Computed values

With PET-MAD-S 1.6 (machine-learned potential), we obtain for Ta4Zn5 (I4/mmm, #139) a compression modulus of 139 GPa.
With MACE-MPA-0+D3(BJ) (machine-learned potential), we obtain for LiO4I (I4_1/a, #88) (remark: doubtful: it relaxed to a cell whose proportions differ from the given one's by over 8%) a compression modulus of 27 GPa.
Calculations on In3Al3P3Sb2As (P31m, #157) with PET-OMat-S (machine-learned potential) yield a compression modulus of 53 GPa.
With PBEsol, we obtain for MgIn2TiN4 (P-6m2, #187) a compression modulus of 153 GPa.
Calculations on Ta4NbC5 (R-3m) with PET-OMAD-S (machine-learned potential) yield a compression modulus of 300 GPa.
With PBEsol, we obtain for Ti3NbN4 (Cmmm, #65) a compression modulus of 308 GPa.
With PBE, we obtain for K2S (Fm-3m) a compression modulus of 18 GPa.
Calculations on ordered CuGa0.5Al0.5O2 (P-3m1, #164) with PBEsol yield a compression modulus of 174 GPa.
Calculations on InW3 (Fm-3m, #225) with PET-MAD-S 1.6 (machine-learned potential) yield a compression modulus of 244 GPa.
Calculations on TiNb2MoSi8 (C222, #21) with PBEsol yield a compression modulus of 180 GPa.
With PET-OMat-S (machine-learned potential), we obtain for ordered Ta1.5Nb1.5C2N (C2, #5) a compression modulus of 275 GPa.
Calculations on HfZrCN (P3m1, #156) with SevenNet-l3i5 (machine-learned potential) yield a compression modulus of 237 GPa.
Experimentally, SrTiO3 (Pm-3m) has a bulk modulus of 174 GPa (cubic perovskite, adiabatic). With rigid-ion Morse (force field), we obtain for cubic strontium titanate (Pm-3m, #221) a compression modulus of 169 GPa.
With SevenNet-0 (machine-learned potential), we obtain for Sc2AlGaSiO8 (Cm, #8) a compression modulus of 151 GPa.
Calculations on Ga4Al4N2As5P (Cm, #8) with MACE-MPA-0 (machine-learned potential) yield a compression modulus of 76 GPa.
With PBEsol, we obtain for ordered Cs0.5Rb0.5CuO2 (Amm2, #38) a compression modulus of 35 GPa.
Calculations on Y2Sc2InN5 (I4/mmm, #139) with PET-MAD-S 1.6 (machine-learned potential) yield a compression modulus of 166 GPa.
Experiment gives HfC (Fm-3m) a bulk modulus of 242 GPa (room-temperature experiment of Brown et al. 1966). Calculations on zincblende hafnium carbide with LDA yield a compression modulus of 177 GPa.
With PET-OMat-S (machine-learned potential), we obtain for CoNiAl2 (P4/mmm) a compression modulus of 163 GPa.
With PET-MAD-S 1.6 (machine-learned potential), we obtain for Li2LuBiS4 (C2/m) a compression modulus of 47 GPa.
Calculations on ordered YSc2In0.5Ga0.5N4 (Pm, #6) with PET-OMAD-S+D3(BJ) (machine-learned potential) yield a compression modulus of 196 GPa.
Calculations on Cd4TeSe3 (P-43m) with PET-MAD-S 1.6 (machine-learned potential) yield a compression modulus of 44 GPa.
Measurements on Fe (Im-3m) find a bulk modulus of 167 GPa (298 K). With LDA, we obtain for iron (Fm-3m, #225) (remark: doubtful) a compression modulus of 344 GPa.
Calculations on RuIr3O8 (Cmmm, #65) with MACE-MPA-0 (machine-learned potential) yield a compression modulus of 256 GPa.
Calculations on W3S3TeSe2 (Cm, #8) with PET-OMAD-S+D3(BJ) (machine-learned potential) yield a compression modulus of 82 GPa.
Calculations on Tl2ZnI3Cl (P2_1, #4) with AM05 yield a compression modulus of 12 GPa.
With PBEsol, we obtain for In4AsN3 (P-43m, #215) a compression modulus of 104 GPa.
Calculations on Al5InP4As2 (Cm, #8) with GFN1-xTB (tight binding) yield a compression modulus of 65 GPa.
Calculations on Cs6TeSF2 (Fm-3m, #225) with RPBE yield a compression modulus of 15 GPa.
With SevenNet-l3i5 (machine-learned potential), we obtain for Li4MnVCo2P4 (I-42m, #121) a compression modulus of 74 GPa.
With GFN1-xTB (tight binding), we obtain for CuAu-type In0.5Ga0.5P a compression modulus of 73 GPa.
Calculations on ordered Ba0.5Sr0.5Hf0.5Ti0.5O3 (Pmm2, #25) with MACE-MPA-0 (machine-learned potential) yield a compression modulus of 137 GPa.